crystal  space group  system  functional  result  expt.
Lu<sub>3</sub>Sb<sub>5</sub>O<sub>12</sub>  I-43m, no. 217  -  r2SCAN  a-axis lattice thermal conductivity at room temperature (r2SCAN, phonon BTE) 1.25 W/m-K; lattice thermal cond. κ<sub>latt</sub> ∥ b (T = 300 K, r2SCAN, Boltzmann eq.) 1.25 W/m-K; lattice thermal conductivity κ<sub>L</sub> in the c direction at room temperature from the phonon BTE with the r2SCAN functional 1.25 W/m-K; Λ at κ<sub>cum</sub>/κ<sub>L</sub> = 0.5 (r2SCAN phonon BTE, 300 K) 21.9 nm; mean κ<sub>lat</sub> at room temperature with no phonon–isotope scattering (r2SCAN phonon BTE) 1.28 W/m-K; proportion of heat-carrying phonon scattering due to four-phonon interactions in an r2SCAN BTE calculation at room temperature 12.2 %  -
GaMg<sub>2</sub>AgSe<sub>4</sub>  I-42m, no. 121  -  Boltzmann equation in r2SCAN+rVV10  wave-like tunneling fraction of the lattice thermal conductivity at room temperature from the Boltzmann transport equation with r2SCAN 4.04 %; κ<sub>ph</sub> anisotropy ratio (max/min, 300 K, r2SCAN-BTE) 1.07; smallest principal value of the lattice thermal conductivity tensor at room temperature from r²SCAN with van der Waals interactions 2.27 W/m-K; ⟨Γ/ω⟩ (phonon BTE, r2SCAN, 300 K) 1.98 %; orientation-averaged phonon thermal conductivity at room temperature from r²SCAN Boltzmann transport calculations 2.38 W/m-K  -
TaCu<sub>3</sub>TeS<sub>3</sub>  R3m, no. 160  -  r2SCAN+rVV10  calculated Kane energy E<sub>P</sub> of the lowest direct interband transition 0.05 eV  -
gadolinium aluminium garnet (Gd<sub>3</sub>Al<sub>5</sub>O<sub>12</sub>)  Ia-3d, no. 230  U: 5, valence: 3  r2SCAN+U, with Gd³⁺ and U = 5 eV  highest filled 4f level in r2SCAN+U -4.2 eV; position of the lowest unoccupied 4f level (r2SCAN+U) 7.4 eV  -
Sc5Ga2Bi  I4/mcm  -  r2SCAN, from the optical spectrum  plasma frequency of the conduction electrons 1.98 eV  -
AgRhNd<sub>2</sub>  P2<sub>1</sub>/m, no. 11  -  r2SCAN  cell volume per atom 24.8 Å3/atom  -
tetragonal scheelite bismuth vanadium tetraoxide  I4<sub>1</sub>/a, no. 88  -  r2SCAN+rVV10  B<sub>0</sub> 145 GPa  BiVO4 (C2/c): bulk modulus = 150 GPa
PS2  P21  (010) surface  r2SCAN+rVV10  specific surface energy 0.17 J/m²  -
TiSc<sub>2</sub>O<sub>5</sub>  Cmc2<sub>1</sub>, no. 36  -  r2SCANh  cell volume per atom 12.4 Å3/atom  -
hexagonal Y2O2S  P-3m1  (01-11) surface  r2SCAN  specific surface energy 0.81 J/m²  -
rhombohedral trinickel carbide  -  -  r2SCAN  elastic shear modulus 71 GPa; Young's modulus of elasticity 193 GPa  -
InGeTe<sub>3</sub>  R-3, no. 148  -  r2SCAN, of the electrons alone, at long wavelengths  optical birefringence 0.910; n 3.274  -
Ho6BeS5  C2/m  (131) surface  r2SCAN  specific surface energy 0.83 J/m²  -
AgAlTe2  Ibam  -  r2SCAN+rVV10  calculated electronic band gap 0.92 eV  AgAlTe2 (I-42d): band gap = 2.3 eV
BeCu<sub>2</sub>GeTe<sub>4</sub>  I-4, no. 82  -  perturbation theory (r2SCAN)  electronic dielectric constant supplied to AMSET 14.0  -
In<sub>3</sub>Bi<sub>3</sub>Se<sub>8</sub>  R-3m, no. 166  -  r2SCAN+rVV10  ratio of the second-largest to the largest principal plasma energy 1; fraction of incident solar radiation absorbed by a flat surface 65 %; visible light transmittance of a film 10 nm thick 42 %; −ε<sub>1</sub>/ε<sub>2</sub> at 633 nm 0.00; reflectance R at λ = 633 nm 35 %; reflectance difference between polarizations at 633 nm 0 points  -